{"formula": "LiC2N3", "sg": "P6_3cm, hexagonal", "xc": "a learned potential, on a structure that the potential relaxed and DFT didn't", "MLIP-relaxed volume (no DFT relaxation) [A^3/atom]": 10.44, "MLFF formation energy E_form of the MLFF-optimised structure without DFT re-optimisation [eV per atom]": -0.153, "MLP-predicted formation energy with respect to competing phases for a structure relaxed by the MLP only, without DFT [meV atom⁻¹]": 159}
{"formula": "Sc2In", "sg": "Cmmm, orthorhombic", "xc": "a learned potential, on a structure that the potential relaxed and DFT didn't", "MLIP-relaxed volume (no DFT relaxation) [A^3/atom]": 22.80, "MLFF formation energy E_form of the MLFF-optimised structure without DFT re-optimisation [eV per atom]": -0.356, "MLP-predicted formation energy with respect to competing phases for a structure relaxed by the MLP only, without DFT [meV atom⁻¹]": 83}
{"formula": "SiSO5", "sg": "C2/c", "xc": "a learned potential, on a structure that the potential relaxed and DFT didn't", "MLIP-relaxed volume (no DFT relaxation) [A^3/atom]": 9.88, "MLFF formation energy E_form of the MLFF-optimised structure without DFT re-optimisation [eV per atom]": -2.026, "MLP-predicted formation energy with respect to competing phases for a structure relaxed by the MLP only, without DFT [meV atom⁻¹]": 47}
{"formula": "LiFe5Rh2N2", "sg": "I4/mmm, tetragonal", "xc": "a learned potential, on a structure that the potential relaxed and DFT didn't", "MLIP-relaxed volume (no DFT relaxation) [A^3/atom]": 11.12, "MLFF formation energy E_form of the MLFF-optimised structure without DFT re-optimisation [eV per atom]": -0.111, "MLP-predicted formation energy with respect to competing phases for a structure relaxed by the MLP only, without DFT [meV atom⁻¹]": 53}
{"formula": "KMn5O10", "sg": "P42/mnm", "xc": "a learned potential, on a structure that the potential relaxed and DFT didn't", "MLIP-relaxed volume (no DFT relaxation) [A^3/atom]": 13.84, "MLFF formation energy E_form of the MLFF-optimised structure without DFT re-optimisation [eV per atom]": -1.833, "MLP-predicted formation energy with respect to competing phases for a structure relaxed by the MLP only, without DFT [meV atom⁻¹]": 112}
{"formula": "NaVB2O6", "sg": "R-3, rhombohedral", "xc": "a learned potential, on a structure that the potential relaxed and DFT didn't", "MLIP-relaxed volume (no DFT relaxation) [A^3/atom]": 9.88, "MLFF formation energy E_form of the MLFF-optimised structure without DFT re-optimisation [eV per atom]": -2.410, "MLP-predicted formation energy with respect to competing phases for a structure relaxed by the MLP only, without DFT [meV atom⁻¹]": 155}
{"formula": "Ca2Pd5AgGe", "sg": "Cm", "xc": "a learned potential, on a structure that the potential relaxed and DFT didn't", "MLIP-relaxed volume (no DFT relaxation) [A^3/atom]": 17.99, "MLFF formation energy E_form of the MLFF-optimised structure without DFT re-optimisation [eV per atom]": -0.611, "MLP-predicted formation energy with respect to competing phases for a structure relaxed by the MLP only, without DFT [meV atom⁻¹]": 25}
{"formula": "Li2PbS2", "sg": "P3m1", "xc": "a learned potential, on a structure that the potential relaxed and DFT didn't", "MLIP-relaxed volume (no DFT relaxation) [A^3/atom]": 20.59, "MLFF formation energy E_form of the MLFF-optimised structure without DFT re-optimisation [eV per atom]": -1.030, "MLP-predicted formation energy with respect to competing phases for a structure relaxed by the MLP only, without DFT [meV atom⁻¹]": 106}
{"formula": "Ti3Ga2", "sg": "P4/m, tetragonal", "xc": "a learned potential, on a structure that the potential relaxed and DFT didn't", "MLIP-relaxed volume (no DFT relaxation) [A^3/atom]": 15.96, "MLFF formation energy E_form of the MLFF-optimised structure without DFT re-optimisation [eV per atom]": -0.404, "MLP-predicted formation energy with respect to competing phases for a structure relaxed by the MLP only, without DFT [meV atom⁻¹]": 41}
{"formula": "KV4O8", "sg": "P-3m1, trigonal", "measured": "KV4O8 (I4/m): volume = 11.13 Å³/atom (diffraction)", "xc": "a learned potential, on a structure that the potential relaxed and DFT didn't", "MLIP-relaxed volume (no DFT relaxation) [A^3/atom]": 14.52, "MLFF formation energy E_form of the MLFF-optimised structure without DFT re-optimisation [eV per atom]": -2.388, "MLP-predicted formation energy with respect to competing phases for a structure relaxed by the MLP only, without DFT [meV atom⁻¹]": 131}
{"formula": "SrLa2O4", "sg": "I-42d, tetragonal", "xc": "a learned potential, on a structure that the potential relaxed and DFT didn't", "MLIP-relaxed volume (no DFT relaxation) [A^3/atom]": 15.07, "MLFF formation energy E_form of the MLFF-optimised structure without DFT re-optimisation [eV per atom]": -3.497, "MLP-predicted formation energy with respect to competing phases for a structure relaxed by the MLP only, without DFT [meV atom⁻¹]": 61}
{"formula": "Li2CoGaSi", "sg": "R3m", "xc": "a learned potential, on a structure that the potential relaxed and DFT didn't", "MLIP-relaxed volume (no DFT relaxation) [A^3/atom]": 12.41, "MLFF formation energy E_form of the MLFF-optimised structure without DFT re-optimisation [eV per atom]": -0.307, "MLP-predicted formation energy with respect to competing phases for a structure relaxed by the MLP only, without DFT [meV atom⁻¹]": 97}
{"formula": "Li8Sb2O9", "sg": "P-1", "xc": "a learned potential, on a structure that the potential relaxed and DFT didn't", "MLIP-relaxed volume (no DFT relaxation) [A^3/atom]": 9.60, "MLFF formation energy E_form of the MLFF-optimised structure without DFT re-optimisation [eV per atom]": -2.041, "MLP-predicted formation energy with respect to competing phases for a structure relaxed by the MLP only, without DFT [meV atom⁻¹]": 93}
{"formula": "Mg2Ru4SnSb", "sg": "P4/mmm, tetragonal", "xc": "a learned potential, on a structure that the potential relaxed and DFT didn't", "MLIP-relaxed volume (no DFT relaxation) [A^3/atom]": 15.23, "MLFF formation energy E_form of the MLFF-optimised structure without DFT re-optimisation [eV per atom]": -0.216, "MLP-predicted formation energy with respect to competing phases for a structure relaxed by the MLP only, without DFT [meV atom⁻¹]": 13}
{"formula": "OsTcP3O12", "sg": "R-3", "xc": "a learned potential, on a structure that the potential relaxed and DFT didn't", "MLIP-relaxed volume (no DFT relaxation) [A^3/atom]": 12.86, "MLFF formation energy E_form of the MLFF-optimised structure without DFT re-optimisation [eV per atom]": -1.943, "MLP-predicted formation energy with respect to competing phases for a structure relaxed by the MLP only, without DFT [meV atom⁻¹]": 14}
{"formula": "W3Mo4Mn", "sg": "Im-3m, cubic", "xc": "a learned potential, on a structure that the potential relaxed and DFT didn't", "MLIP-relaxed volume (no DFT relaxation) [A^3/atom]": 15.32, "MLFF formation energy E_form of the MLFF-optimised structure without DFT re-optimisation [eV per atom]": 0.078, "MLP-predicted formation energy with respect to competing phases for a structure relaxed by the MLP only, without DFT [meV atom⁻¹]": 78}